Simulation summary

* hexagonal gallium telluride (P63/mmc), Si substitutional on Te (Si(Te)), doped with 6.25% silicon: LDA calculated maximum gap around the Fermi energy 0.324 eV, calculated E_gap (HOMO-LUMO) 0.324 eV; vs measured: GaTe (P63/mmc): smallest direct gap = 1.45 eV (film, optical transmission)
* Ge2SSe3 (Cm), Te substituting for Se (site 3 of 3), 8.33% Te: HSE06+D3(BJ) calculated maximum gap around the Fermi energy 1.679 eV, calculated E_gap (HOMO-LUMO) 1.679 eV
* O8SiTiZr2 (Cmm2), neutral Ti monovacancy (V(Ti)), 48-site supercell: HSE06 calculated maximum gap around the Fermi energy 1.698 eV, calculated E_gap (HOMO-LUMO) 1.698 eV, net spin magnetic moment per cell 4 Bohr magnetons, largest local magnetic moment (spin contribution) 0.749 Bohr magnetons
* BaCoO7P2 (P-1): r2SCAN calculated maximum gap around the Fermi energy 1.863 eV, calculated E_gap (HOMO-LUMO) 1.863 eV
* InGaTe2 (P3m1), Tl substituting for In (site 1 of 4), 25% Tl: r²SCAN+D4 calculated maximum gap around the Fermi energy 0.369 eV, calculated E_gap (HOMO-LUMO) 0.369 eV
* Cu2HgI4 (P-42m), Al substituting for Hg, 1 in 4: GFN1-xTB (tight binding) (remark: doubtful) calculated maximum gap around the Fermi energy 1.784 eV; vs measured: Cu2HgI4 (I-42m): band gap = 1.96 eV (film, optical measurement)
* epsilon-indium monoselenide (P-6m2): HSE06 calculated maximum gap around the Fermi energy 1.173 eV, calculated E_gap (HOMO-LUMO) 1.173 eV; vs measured: band gap = 1.31 eV (4 K, near-band-edge photoluminescence peak)
* Ba3Mn2O9W (P-3m1), Mg substitutional on Mn (Mg(Mn)), 1 of 4 replaced: HSE06 calculated maximum gap around the Fermi energy 0.623 eV, calculated E_gap (HOMO-LUMO) 0.623 eV, net spin magnetic moment per cell 11 Bohr magnetons, largest local magnetic moment (spin contribution) 3.961 Bohr magnetons
* BiVO4 (Pnna), neutral O vacancy (3-fold site), 48-atom cell: BEEF-vdW (remark: doubtful) calculated maximum gap around the Fermi energy 1.372 eV
* MnO3Zn2 (Cc): r²SCANh calculated maximum gap around the Fermi energy 1.415 eV, calculated E_gap (HOMO-LUMO) 1.415 eV, largest local magnetic moment (spin contribution) 4.182 Bohr magnetons
* Br6CsLi2Y (P1), Cd substitutional on Li (Cd(Li)) (site 2 of 2), 1 of 6 replaced: HSE06 calculated maximum gap around the Fermi energy 2.611 eV, calculated E_gap (HOMO-LUMO) 1.259 eV, net spin magnetic moment per cell 1 Bohr magnetons, largest local magnetic moment (spin contribution) 0.412 Bohr magnetons
* ordered Sn0.125Ge0.125Si0.75 (P3m1), Al substitutional on Ge (Al(Ge)), 1 of 4 replaced: HSE06 calculated maximum gap around the Fermi energy 0.431 eV, calculated E_gap (HOMO-LUMO) 0.000 eV